Calculated properties

PBEsol predicts that AuNiZn2 [Fm-3m] has an average DOS within approximately ±0.2 eV of the Fermi level of 0.417 states/eV per atom and a mean Fermi velocity ⟨v$_{F}$⟩ of 8.284 10⁵ m/s.
PBE+U predicts that K$_{2}$Ge$_{2}$Cr$_{2}$O$_{7}$ [No. 1] has a mean atomic volume of 17.5 A^3/atom.
PBE gives HfZrGe2O8 [I-4] (+2% biaxial strain in the (001) plane) a mean atomic volume of 10.9 A^3/atom.
PBE predicts that KMgSb [No. 129] (-3% isotropic strain within the (001) plane) has an elastic strain energy of 10.04 meV atom⁻¹ and a direction-averaged in-plane stress σ$_{ip}$ (positive for tension) of -1.717 GPa.
PBE gives CsCl-type CsI a mean atomic volume of 50.7 A^3/atom. When it is measured, the volume is 47.62 Å³/atom (diffraction).
MACE-MPA-0 (machine-learned potential) gives PbZrO$_{2}$Se [No. 123] (using the BaZrO$_{2}$Se cell parameters) a C$_{44}$ of 20.37 GPa, a Poisson's ratio (Hill) of 0.307, a polycrystalline longitudinal sound velocity of 4.636 km/s, a v$_{t}$ (polycrystal) of 2.447 km/s and a θ$_{D}$ from elastic constants of 298.6 K.
PBE predicts that Ag$_{2}$LiCl$_{2}$Br [No. 156] (remark: doubtful) has a harmonic mean of the directional hole effective masses of 0.866 m0.
RPBE gives Sc$_{2}$ZnSiO$_{6}$ [No. 187] a calculated energy band gap of 0.82 eV.
rev-vdW-DF2 gives La$_{2}$GeCl$_{2}$ [No. 166] a frequency of the lowest Γ-point optical mode (negative values denote imaginary frequencies) of 76.96 1/cm.
RPBE predicts that BiSbTe$_{3}$ [No. 62] has an electron effective mass m* of 0.23 m0.
WC gives a sheet of SnBi2Te4 (on the lattice of GeBi2Te4) an ionization energy of 4.87 eV.
PBEsol predicts that a freestanding sheet of ordered Hf$_{0.5}$Zr$_{0.5}$S$_{2}$ (both in-plane lattice constants changed by +6%) has an E$_{vac}$ − E$_{CBM}$ of 5.03 eV.
PBEsol gives Mn$_{2}$HgSeTe$_{2}$ [No. 156] (remark: not the ground state) a magnetic moment per atom of 1.64 Bohr magnetons per atom.
MACE-MPA-0+D3(BJ) (machine-learned potential) gives Mg$_{2}$SnSiO$_{6}$ [No. 146] a bulk modulus K of 166 GPa.
SevenNet-l3i5 (machine-learned potential) predicts that Hf$_{4}$VCN$_{4}$ [No. 160] has a mean atomic volume of 11.3 A^3/atom.
r2SCAN gives ScMn$_{4}$O$_{8}$ [No. 186] a magnetic moment per atom of 1.15 Bohr magnetons per atom.
r2SCAN predicts that In$_{2}$GaAlS$_{6}$ [No. 187] (under an applied pressure of 1 GPa) has a ΔV/V$_{0}$ of -1.137 %.
PET-OMat-S+D3(BJ) (machine-learned potential) predicts that ordered Sb$_{2}$Te$_{0.75}$Se$_{2.25}$ [No. 6] (+1% [010] uniaxial strain) has an elastic strain energy of 0.419 meV atom⁻¹ and a uniaxial stress σ (positive in tension) of 0.470 GPa.
PBEsol gives GeTi$_{3}$O$_{8}$ [No. 149] (-1.5% [0001] uniaxial strain) a frequency of the lowest Γ-point optical mode (negative values denote imaginary frequencies) of -39.50 1/cm.
LDA gives InGe$_{2}$SbSe$_{5}$ [No. 156] a harmonic mean of the directional hole effective masses of 0.357 m0.
PBEsol predicts that Li$_{6}$NBi [No. 187] (using the Li$_{6}$NSb cell parameters) has a mean nearest-neighbour distance of 2.220 angstrom and an average Bi-site bond length (5 nearest neighbors) of 2.502 angstrom.
r2SCAN+rVV10 gives Mn$_{2}$PCl [No. 8] (remark: doubtful: it includes the strain energy of another functional's geometry) an E$_{f}$ of -0.28 eV/atom.
PBEsol predicts that Ir has a C$_{44}$ of 284.9 GPa, a Poisson's ratio (Hill) of 0.240, a polycrystalline longitudinal sound velocity of 5.623 km/s, a v$_{t}$ (polycrystal) of 3.287 km/s and a θ$_{D}$ from elastic constants of 449.3 K. Experimentally, it has a C44 of 256 GPa (single crystal, 300 K), a Poisson's ratio of 0.26, a longitudinal speed of sound of 5.38 km/s (298 K), a transverse speed of sound of 3050 m/s (fcc) and a Debye temperature of 420 K (calorimetric, limit T to 0 K).
PET-OMAD-S (machine-learned potential) predicts that Li3SbS3 [R3c] has a mean atomic volume of 19.1 A^3/atom.
PBE predicts that Pb2SSe [P4/mmm] (+2.4% biaxial strain in the (001) plane, other dimensions held) has a calculated direct band gap of 0.524 eV. When unstrained PbS0.5Se0.5 (alloy, Fm-3m) is measured, the band gap is 0.33 eV (300 K).
SevenNet-0 (machine-learned potential) gives Nb$_{2}$SnO$_{6}$ [No. 164] a bulk modulus K of 144 GPa.
CHGNet 0.3.0 (machine-learned potential) predicts that IrWO5 [Amm2] has a frequency of the lowest Γ-point optical mode (negative values denote imaginary frequencies) of -76.66 1/cm.
LDA predicts that NaNbSe$_{2}$ [No. 194] ((0001) plane strained biaxially by +2.4%, remaining dimensions unchanged) has a calculated energy band gap of 0.37 eV.
GW (G0W0@PBE) gives Sr$_{3}$SnSe [No. 156] a calculated energy band gap of 0.65 eV.
LDA gives CdCl2-type NiI2 [R-3m] (remark: not the ground state) a magnetic moment per atom of 0.62 Bohr magnetons per atom.
optB88-vdW predicts that GaAl$_{2}$BN$_{4}$ [No. 25] (under an applied pressure of 4 GPa) has a harmonic mean of the directional hole effective masses of 1.275 m0.
r2SCAN gives Nb2MoRu9 [P4/mmm] a length of lattice vector a of 3.856 angstrom, a c-axis lattice parameter of 11.61 angstrom, a density of 11.46 g/cm³, a mean nearest-neighbour distance of 2.708 angstrom, a distance from ruthenium to the closest atom in its first coordination shell of 2.692 angstrom and a maximum distance from Ru to its first-shell neighbors of 2.781 angstrom.